DFT results

r2SCAN gives AlGaO3 (space group C2/c) ((001) biaxial strain, ε = -0.8%) a calculated E_g^dir of 3.949 eV. Experiment gives AlGaO3 (alloy, R-3c) a band gap of 6.45 eV (film, XPS energy-loss onset).
MACE-MPA-0 (machine-learned potential) gives KYbBr3 (space group Pm-3m) a modulus of rigidity (Hill average) of 11.28 GPa, a VRH Young's modulus of 28.73 GPa, a stiffness matrix element C11 of 44.38 GPa, a stiffness matrix element C12 of 9.50 GPa, a stiffness matrix element C44 of 8.37 GPa and a Hill-averaged Poisson ratio of 0.273.
HSE06 predicts that InGa4PSb4 (space group I-4) (fixed InAl4PSb4 cell) has an average nearest-neighbor distance ⟨d_NN⟩ of 2.551 Å and a ⟨d⟩ from the Ga site to its 4 NNs of 2.604 Å.
PET-OMat-S (machine-learned potential) gives NbV2Pb6 (space group C222) (remark: without LO-TO splitting) a top zone-centre optical mode of 154 cm⁻¹.
HSE06 gives KGaC2O6 (space group R-3) an average electron effective mass of 0.97 m_e.
HSE06 predicts that LaIrAl6 (space group P4/mmm) (remark: doubtful: it includes the strain energy of another functional's geometry) has a ΔH_f of -0.7 eV/atom.
PBEsol predicts that TlErS2 (space group P63/mmc) has an atomic volume of 25 A^3/atom. Experimentally, TlErS2 (R-3m) has a volume of 25.43 Å³/atom (diffraction).
r2SCAN predicts that Sc2CoAs (space group Amm2) ((010) biaxial strain, ε = -1.2%) has a calculated VBM–CBM gap of 0.0 eV.
optB86b-vdW predicts that CrRuTe (space group Cmcm) (at 4 GPa) has a density of states N(E) averaged over approximately E_F ± 0.2 eV of 1.079 states/eV per atom.
PBEsol predicts that RuFe3Cd4 (space group P4/mmm) (remark: doubtful: the cell is unstable against strain in DFT) has a stiffness matrix element C11 of 110.8 GPa, a stiffness matrix element C12 of 143.8 GPa, a stiffness matrix element C13 of 111.8 GPa, a stiffness matrix element C33 of 198.9 GPa and a stiffness matrix element C44 of 77.70 GPa.
PBEsol gives Ti2NbSb (space group P4/mmm) an atomic volume of 18 A^3/atom.
SG4 gives Ti2Mo2AgCu3 (space group P4mm) an atomic volume of 14 A^3/atom.
TASK gives Pr2Zr2O5S2 (space group I4/mmm) a largest local spin magnetic moment μ_spin of 1.840 μB.
r2SCAN predicts that LiZn2GaS4 (space group I-42m) (-2.4% biaxial strain parallel to (100), zero out-of-plane strain) has an E(ε) − E(0) of 10.85 meV atom⁻¹ and a half-trace of the in-plane stress tensor (compression negative) of -3.684 GPa.
HSE06 predicts that LaIr2Sn2 (space group I4/mmm) (on the lattice of LaIr2Ga2) has a stiffness matrix element C33 of 415.4 GPa, a stiffness matrix element C44 of 83.16 GPa, a Hill-averaged Poisson ratio of 0.355, a longitudinal wave velocity of the polycrystalline aggregate of 5.197 km s⁻¹, a polycrystalline shear wave velocity of 2.462 km s⁻¹ and a Debye temperature derived from elastic moduli of 310.1 K.
optPBE-vdW gives NiAg2In3 (space group P3m1) a ΔH_f of 0.1 eV/atom.
r2SCAN predicts that calcium tellurate (CaTeO4) (space group I41/a) has an atomic volume of 13 A^3/atom. As measured, CaTeO4 (Pna21) has a volume of 16.87 Å³/atom (293 K, diffraction).
TM predicts that Sr3Mn2FeO9 (space group P3m1) (remark: doubtful) has a net spin moment of 0.3 μB per atom.
HSE06 gives In3GaAl6As6Sb4 (space group C2) (+1% uniaxial deformation along [100]) an atomic volume of 27 A^3/atom.
r2SCAN predicts that MnZn12 (space group Im-3) has a net spin moment of 0.3 μB per atom.
RPA@r2SCAN gives TaTiRh2 (space group P4/mmm) a ΔH_f of -0.5 eV/atom.
PBEsol predicts that Y2ZnN (space group Cmcm) has a ΔH_f of -1.1 eV/atom.
PET-OMat-S (machine-learned potential) predicts that HgAlSbSe (space group R3m) (remark: without LO-TO splitting) has a top zone-centre optical mode of 334 cm⁻¹.
PBEsol gives Cs4Ca4AsPSb2 (space group Ama2) a ΔH_f of -0.8 eV/atom.